DFT results

Task: estimate the PET-OMat-S (machine-learned potential) result for MnFe6Co (P4/mmm).
Answer: shear modulus (Hill average) 84.66 GPa, Young's modulus (Hill average) 216.7 GPa, elastic constant C11 244.0 GPa, elastic constant C12 124.7 GPa, elastic constant C13 123.9 GPa and elastic constant C33 240.5 GPa

Task: estimate the PET-OMat-S (machine-learned potential) result for Ge3Si3N8 (R-3m).
Answer: shear modulus (Hill average) 209.4 GPa, Young's modulus (Hill average) 494.4 GPa, elastic constant C11 570.3 GPa, elastic constant C12 123.6 GPa, elastic constant C13 77.23 GPa and elastic constant C33 624.5 GPa

Q: What does DFT-PBEsol give for rocksalt SnTe?
A: The shear modulus (Hill average) is 31.22 GPa, the Young's modulus (Hill average) is 76.93 GPa, the elastic constant C11 is 139.3 GPa, the elastic constant C12 is 2.12 GPa, the elastic constant C44 is 17.27 GPa and the Poisson's ratio (Hill average) is 0.232.
In the lab, SnTe (Fm-3m) shows a shear modulus of 20.8 GPa (isotropic average of measured elastic constants), a Young's modulus of 51.2 GPa (ultrasonic pulse echo), a C11 of 112.5 GPa (298 K), a C12 of 2.1 GPa (cubic, 293 K), a C44 of 9.69 GPa (298 K) and a Poisson's ratio of 0.3 (ultrasonic pulse echo).

Task: estimate the PET-MAD-S 1.6 (machine-learned potential) result for In2CN (P4/mmm).
Answer: shear modulus (Hill average) 82.62 GPa, Young's modulus (Hill average) 211.1 GPa, elastic constant C11 252.8 GPa, elastic constant C12 117.0 GPa, elastic constant C13 108.8 GPa and elastic constant C33 251.1 GPa